{"formula": "NbTaVC3", "sg": "Imm2", "xc": "OFR2", "density of electronic states g(E) within roughly 0.2 eV on either side of the Fermi level [states/eV per atom]": 0.453}
{"formula": "CoTa2", "sg": "I4/mcm", "case": "(001) plane strained biaxially by -3%", "xc": "r2SCAN meta-GGA", "a [Å]": 5.897, "length of lattice vector c [Å]": 5.082, "D_calc [g/cm^3]": 15.82, "average nearest-neighbor distance [Å]": 2.547, "shortest bond length from Co to its first coordination sphere [Å]": 2.541, "distance from cobalt to the furthest atom in its first coordination sphere [Å]": 2.551, "measured": "unstrained CoTa2 (I4/mcm): a = 6.116, c = 4.969 Å (diffraction)"}